Computed values

At the PBEsol level, C8HfMo2TaZr4 (C2/m) shows a volume of 11.7 Å³/atom.

According to vdW-DF-cx, PdPt4 (C2/m) has a volume of 15.0 Å³/atom.

According to rVV10, C8H8O2Te2 (P-1) (P = 1.5 GPa) has a volume of 10.5 Å³/atom.

According to PET-OMat-S (machine-learned potential), Fe2WZn (P4/mmm) (remark: doubtful: it relaxed to a cell whose proportions differ from the given one's by over 8%) has a volume of 13.2 Å³/atom.

According to PBEsol, FePTa4 (P4/mcc) (biaxially strained by +2.4% in the (001) plane) has a volume of 15.8 Å³/atom.

According to r²SCAN, AsSTa (Immm) has a volume of 17.6 Å³/atom.

At the PET-OMat-S+D3(BJ) (machine-learned potential) level, C5H4N2O2 (P21/m) (P = 3 GPa) shows a volume of 8.5 Å³/atom. In the lab, C5H4N2O2 (P21/m) at ambient pressure shows a volume of 10.17 Å³/atom (293 K, diffraction).

According to PBEsol, Ag3P11 (Cm) (biaxially strained by -4.5% in the (001) plane) has a volume of 18.8 Å³/atom. Experimentally, unstrained Ag3P11 (Cm) has a volume of 20.31 Å³/atom (diffraction).

At the SevenNet-l3i5 (machine-learned potential) level, Ga2O5Ti (Cmcm) shows a volume of 11.5 Å³/atom.

According to PET-MAD-S 1.6 (machine-learned potential), Ga3InPSb3 (Amm2) has a volume of 28.0 Å³/atom.

At the r²SCAN+D3(BJ) level, C18H8N4Te2 (C2/m) shows a volume of 10.9 Å³/atom.

At the rVV10 level, C16H15 (P-1) (P = 0.5 GPa) shows a volume of 8.3 Å³/atom.